DFT results

r2SCAN+rVV10 run on Ba₁₆Hf₈S₃₅ [P1, no. 1] finished: crystal density = 4.95 g/cm3, formation energy ΔEcp relative to the most competing phases = 24 meV per atom, cohesive energy (E_coh) = 5.46 eV/atom
r2SCAN0 run on Ca₁₅PdO₁₆ [P4₂/mmc, no. 131] finished: crystal density = 4.01 g/cm3, formation energy ΔEcp relative to the most competing phases = 500 meV per atom
r2SCAN+rVV10 run on Cs₂NH₂ [C2, no. 5] finished: energy barrier for interlayer sliding = 0.49 meV Å⁻², barrier height for layer gliding (at the higher-barrier gap where there are two) = 0.49 meV Å⁻²
GGA-PBEsol run on TaTeSe [P3̄m1, no. 164] finished: net magnetic moment μ = 0.00 μ_B/atom
r²SCAN run on Ti₅Si₄ [Pnma, no. 62] finished: E_form = -0.81 eV/atom [measured: Ti5Si4 (P41212): formation enthalpy = -707 kJ/mol (direct reaction calorimetry)]
r²SCAN run on Ir₃Si₂ (011̄2) [P3̄m1, no. 164] finished: surface energy per unit area = 2.28 J/m^2
RPBE run on MnRh₂Ir₂Ga₃ (110) [F4̄3m, no. 216], slab: large finished: adsorption energy of atomic oxygen at the GGA-RPBE level = 0.34 eV
HSE run on Li₄MgZr₃N₆ [R3̄m, no. 166] finished: theoretical min. direct gap = 3.24 eV, bandgap calculated with spin–orbit coupling (SOC) = 2.45 eV
r²SCAN run on Hf₉AlSi₄ [I4/mcm, no. 140] finished: E_form = -0.68 eV/atom
r2SCAN+DMFT at 600 K with a fixed double counting, paramagnetic run on Ni₄Rh [I4/m, no. 87], double counting: fixed, kelvin: 600 finished: paramagnetic DMFT band gap = 0.0 eV
r²SCAN run on Lu₁₅Co₁₆Ni₁₇ [F4̄3m, no. 216] finished: maximum local magnetic moment = 1.75 Bohr magnetons, net magnetization = 0.38 T, magnitude of the spin polarisation of the Fermi-level density of states = 32 %, energy of the lowest non-ferromagnetic order relative to the ferromagnetic state = 90 meV per magnetic atom
r²SCAN run on CoNi₉ [Cmcm, no. 63] finished: V/N = 10.6 Å^3/atom